Simulation summary

[GW (G0W0 from r²SCAN)] monoclinic NbLaO4, Ni_Nb defect, on 1 of 4 sublattice sites: calculated largest energy gap near the Fermi level = 2.208 eV, calculated energy separation between the highest filled and lowest empty states = 1.607 eV; vs measured: undoped NbLaO4 (monoclinic fergusonite, C2/c): band gap = 4.35 eV (powder, UV-vis diffuse reflectance)
[GGA-PBEsol] Al3Ga4P3As4 (R3m): single-crystal elastic constant C13 = 38.17 GPa, single-crystal elastic constant C33 = 153.8 GPa, single-crystal elastic constant C44 = 39.44 GPa, isotropic Poisson ratio (VRH) = 0.255, empirically predicted hardness HV = 6.766 GPa
[r²SCAN] ZnSrLiF6 (P312), V_F⁰ defect, vs. pure elements, 27 atoms/cell: defect formation energy = 0.45 eV
[HSEsol] AsP, Ge_As defect in a sheet, 12.5% Ge substitution: ionisation energy = 5.82 eV
[GGA-PBEsol] HT-PtTiGe (Pnma), (001) surface, 3.7 Å thin film: surface energy γ = 1.92 J m⁻²
[PET-OMAD-S (machine-learned potential)] Zn5Cu4Ag (P4/mmm), (110) surface, 8.1 Å thin film: surface energy γ = 1.29 J m⁻²
[HSE] CrHf2N3 (Immm) (remark: doubtful: it includes the strain energy of another functional's geometry): E_f = -1.39 eV/atom
[r²SCANh] FeCuBr3I (P1), Se_Br defect (site 2 of 3), on 1 of 12 sublattice sites (remark: doubtful): calculated largest energy gap near the Fermi level = 0.912 eV, calculated energy separation between the highest filled and lowest empty states = 0.912 eV, net μ_spin per cell = 1 Bohr magnetons
[HSE] Ir5Ca2B4 (Fmmm), Au_Ir defect (site 3 of 3), on 1 of 15 sublattice sites: DOS within ~0.4 eV of EF = 0.122 states/eV per atom
[PBEsol+SOC] TiAgAl2 (I-4m2): Debye temperature from elastic constants = 414.7 K
[LDA] SbInSeTe2 (R3m), sheet, 1L nanosheet: cleaving energy = 0.29 J m⁻²
[LDA] Ga5Co (I4/mcm), V_Ga⁰ defect (9-fold site), Co-rich environment, 24 atoms per supercell (remark: doubtful: it includes the strain energy of another functional's geometry): defect formation energy = 0.51 eV
[LDA] AgTiZr (P4/nmm), (110) surface, 9.8 Å thin film: DOS within ~0.2 eV of EF = 1.261 states/eV per atom
[GGA-PBEsol] CuBaAs (Cmcm): DOS within ~0.4 eV of EF = 0.206 states/eV per atom
[HSE] moncheite (PtTe2), Zn_Pt defect, on 1 of 9 sublattice sites: energy of substitution = 1.21 eV
[MACE-MPA-0 (machine-learned potential)] CrAsSe (P213), (001) surface, 12.1 Å film: surface energy γ = 0.59 J m⁻²
[r²SCAN] VMo3Te8 (P-6m2): maximum spin magnetic moment on a single atom = 1.240 Bohr magnetons
[v2-sregTM] PbBaCl4 (P4/mmm), (101) surface, 16.3 Å thin film: ionisation energy = 7.11 eV
[rVV10] Sn2TiZrSe8 (P3m1), Bi_Sn defect (site 2 of 2), on 1 of 6 sublattice sites: calculated energy separation between the highest filled and lowest empty states = 0.000 eV
[mBEEF] Zn3NiPt2La3 (P-62m), Pt_Zn⁰ defect, vs. pure elements, 27 atoms/cell (remark: doubtful: it includes the strain energy of another functional's geometry): defect formation energy = -0.93 eV
[MACE-MPA-0 (machine-learned potential)] Ag2FeSnSe4 (Pmn21), Sb substituting for Sn, 1 in 4: energy of substitution = 0.73 eV
[r²SCAN] IrPTe (P213): V/N = 18.6 Å^3/atom
[HSE] Zn5Sc4Sr (P4/mmm), (110) surface, 4.8 Å thin film: DOS within ~0.2 eV of EF = 0.757 states/eV per atom
[r²SCAN] CoAlSi (F-43m), neutral Al-on-Si antisite, 24-atom cell: DOS within ~0.4 eV of EF = 0.620 states/eV per atom
[HSE] Rh2SrO6 (P-31m), O_i⁰ defect, cell size N_atoms = 27: DOS within ~0.4 eV of EF = 0.066 states/eV per atom, degree of spin polarisation around EF = -90.96 %, net μ_spin per cell = 10 Bohr magnetons, maximum spin magnetic moment on a single atom = 0.982 Bohr magnetons
[WC] Al4PAs3 (P3m1), (11-20) surface, 9.9 Å thin film (remark: doubtful: it includes the strain energy of another functional's geometry): surface energy γ = 0.75 J m⁻²
[optB88-vdW] AlZn2Rh3 (Cmmm): DOS within ~0.4 eV of EF = 0.420 states/eV per atom
[HSE06+D3(BJ)] ZrHf4S9Se (P3m1), Hf_i⁰ defect, cell size N_atoms = 60: calculated largest energy gap near the Fermi level = 0.646 eV, calculated energy separation between the highest filled and lowest empty states = 0.000 eV
[GGA-PBEsol] skutterudite Fe4EuP12, Cr_Fe defect, on 1 of 8 sublattice sites: DOS within ~0.4 eV of EF = 0.627 states/eV per atom, degree of spin polarisation around EF = 37.92 %, net μ_spin per cell = 15.3 Bohr magnetons, maximum spin magnetic moment on a single atom = 6.547 Bohr magnetons
[vdW-DF3-opt2] stannite ZnCu2GeSe4 (remark: doubtful: it includes the strain energy of another functional's geometry): E_f = -0.32 eV/atom
[rev-vdW-DF2] InBiSb2Ga2Te9 (Cm): density = 6.646 g/cm3, mean nearest-neighbour distance = 2.910 Å, unit-cell parameter a = 19.98 Å, cell parameter along the b axis = 4.238 Å, lattice constant c = 13.76 Å, conventional unit cell angle β = 127.3 deg
[GGA-PBEsol] RuTiBa2O6 (Cmmm), La_Ba defect, on 1 of 6 sublattice sites: DOS within ~0.4 eV of EF = 0.324 states/eV per atom, net μ_spin per cell = 0.099 Bohr magnetons, maximum spin magnetic moment on a single atom = 0.617 Bohr magnetons